When unstrained Li2S (Fm-3m) is measured, the highest zone-centre phonon is 373 cm⁻¹ (powder, Raman spectroscopy). At the DFT (PBE) level, antifluorite Li2S (Fm-3m) (+2.4% biaxial strain in the (110) plane) (remark: without LO-TO splitting) shows an ω_max(Γ) of 369 cm⁻¹.
According to PET-OMAD-S (machine-learned potential), beryllium (Be) (P6_3/mmc, hexagonal) (ε_biax = +0.8% in the (0001) plane) (remark: without LO-TO splitting) has an ω_max(Γ) of 694 cm⁻¹.
According to PET-OMat-S (machine-learned potential), PbSi5C4Ge2 (Pmm2, orthorhombic) (remark: without LO-TO splitting) has an ω_max(Γ) of 685 cm⁻¹.
According to DFT (PBEsol), Ga7P4As3 (R3, rhombohedral) (ε_biax = +0.5% in the (0001) plane) (remark: without LO-TO splitting) has an ω_max(Γ) of 366 cm⁻¹.
At the DFT (PBEsol) level, Sn3SSeTe (P3m1) (remark: without LO-TO splitting) shows an ω_max(Γ) of 191 cm⁻¹.
According to PET-OMat-S (machine-learned potential), MnNbGa2 (Pmn21) (remark: not the ground state; without LO-TO splitting) has an ω_max(Γ) of 252 cm⁻¹.
At the PET-MAD-S 1.6 (machine-learned potential) level, Ru3Ag (Immm, orthorhombic) (remark: without LO-TO splitting) shows an ω_max(Γ) of 266 cm⁻¹.
According to rigid-ion Morse (force field), ZnSiO3 (C2/m) (+3% uniaxial strain along [010], other dimensions held) (remark: doubtful: it relaxed to a cell whose proportions differ from the given one's by over 8%; without LO-TO splitting) has an ω_max(Γ) of 943 cm⁻¹.
According to PET-OMAD-S (machine-learned potential), LiLaGeP2 (Pmmm, orthorhombic) (remark: without LO-TO splitting) has an ω_max(Γ) of 350 cm⁻¹.
At the SevenNet-0 (machine-learned potential) level, PbTi2SnO6 (R32, rhombohedral) (remark: without LO-TO splitting) shows an ω_max(Γ) of 748 cm⁻¹.
As measured, MgO (rocksalt, Fm-3m) has a highest zone-centre phonon of 396.5 cm⁻¹ (single crystal, 295 K, infrared reflectance). According to DFT (PBEsol), magnesium oxide (MgO) (P4_2/mnm, tetragonal) (remark: without LO-TO splitting) has an ω_max(Γ) of 608 cm⁻¹.
According to r2SCAN meta-GGA, Zr3Ni3Sb4 (I-43d, cubic) (at 5 GPa) (remark: without LO-TO splitting) has an ω_max(Γ) of 290 cm⁻¹.
According to DFT (PBE), a freestanding sheet of Sn2SeS3 (in-plane εxx = εyy = +3%) (remark: without LO-TO splitting) has an ω_max(Γ) of 308 cm⁻¹.
According to DFT (PBEsol), GaAl2PAs2 (P3m1, trigonal) (at 0.5 GPa) (remark: without LO-TO splitting) has an ω_max(Γ) of 424 cm⁻¹.
According to DFT (PBE), L12 PdCu3 (remark: without LO-TO splitting) has an ω_max(Γ) of 230 cm⁻¹.
Experimentally, Se (P3221) has a highest zone-centre phonon of 237 cm⁻¹ (trigonal selenium, single crystal, A1, Raman). At the PBE+D3(BJ) level, trigonal selenium (P3_221, trigonal) (remark: doubtful: it relaxed to a cell whose proportions differ from the given one's by over 8%; without LO-TO splitting) shows an ω_max(Γ) of 203 cm⁻¹.